ordered Sn$_{0.125}$Ge$_{0.875}$Se [Cm], (001) biaxial strain, ε = +1.6% by rVV10 => volume 26.1 Å3/atom
ordered ZnS$_{0.5}$Se$_{0.5}$ [P$\bar{4}$m2], (001) biaxial strain, ε = +1.5% by r2SCAN => volume 21.3 Å3/atom
ordered Sn$_{0.5}$Ge$_{0.5}$O$_{2}$ [F$\bar{4}$3m] by rigid-ion Morse (force field) => volume 24.7 Å3/atom
ordered LiCl$_{0.5}$Br$_{0.5}$ [P3m1], (0001) biaxial strain, ε = +2% by r2SCAN => volume 23.1 Å3/atom
Al$_{3}$Rh$_{2}$Ir [C2/m], (001) biaxial strain, ε = -3.6% by PBEsol => volume 12.6 Å3/atom
ScSbO$_{3}$ [R3m] by r2SCAN => volume 14.9 Å3/atom
6H-PbI$_{2}$ by r2SCAN+rVV10 => volume 42.4 Å3/atom [experimental value: volume = 41.84 Å³/atom (diffraction)]
RuTi$_{2}$TaSi$_{4}$ [Pmmm] by PBEsol => volume 14.2 Å3/atom
HgCs$_{2}$GeBr$_{6}$ [P4/mmm] by PET-MAD-S 1.6 (machine-learned potential) => volume 34.6 Å3/atom
cubic PbCsBr$_{3}$, +0.8% [111] uniaxial strain by PW91 => volume 43.3 Å3/atom [experimental value: unstrained PbCsBr3 (Pm-3m): volume = 40.45 Å³/atom (diffraction)]
TaPb$_{2}$ScO$_{6}$ [Pmm2] by SevenNet-l3i5 (machine-learned potential) => volume 14.2 Å3/atom
B2 AuMg [Pm$\bar{3}$m], (111) biaxial strain, ε = -3% by PBE => volume 17.3 Å3/atom [experimental value: unstrained AuMg (Pm-3m): volume = 17.31 Å³/atom (diffraction)]
Ca3FeN3 [P63/m] by SevenNet-0 (machine-learned potential) => volume 16.0 Å3/atom
AuCuSn2 [Pmma], -1.5% uniaxial strain along [010] by PBE => volume 21.6 Å3/atom
HgCdSeTe [P3m1] by r2SCAN => volume 32.2 Å3/atom
rutile TiO$_{2}$ by PBE+D3(BJ)-ATM => volume 10.5 Å3/atom [experimental value: volume = 10.41 Å³/atom (diffraction)]
ordered Si$_{0.5}$Ge$_{2.5}$N$_{4}$ [Pm], (001) biaxial strain, ε = +3% by PET-OMAD-S (machine-learned potential) => volume 12.5 Å3/atom
sphalerite (ZnS) by PBEsol => volume 19.2 Å3/atom [experimental value: volume = 19.78 Å³/atom (diffraction)]
PbCu$_{2}$GeS$_{4}$ [I$\bar{4}$], (001) biaxial strain, ε = +2.4% by PET-MAD-S 1.6 (machine-learned potential) => volume 22.0 Å3/atom
BaCaZr2O6 [Cmmm] by r2SCAN+rVV10 => volume 14.0 Å3/atom
TiHfSiGe [Pm], (001) biaxial strain, ε = -3% by PBEsol => volume 15.7 Å3/atom
Mn$_{3}$SSe$_{2}$ [C2/m] by PBEsol => volume 17.7 Å3/atom
NbHfY$_{2}$ [Pmm2] by PBEsol => volume 24.2 Å3/atom
MoTiN$_{2}$ [P$\bar{3}$m1], (0001) biaxial strain, ε = +1% by PET-OMat-S (machine-learned potential) => volume 10.0 Å3/atom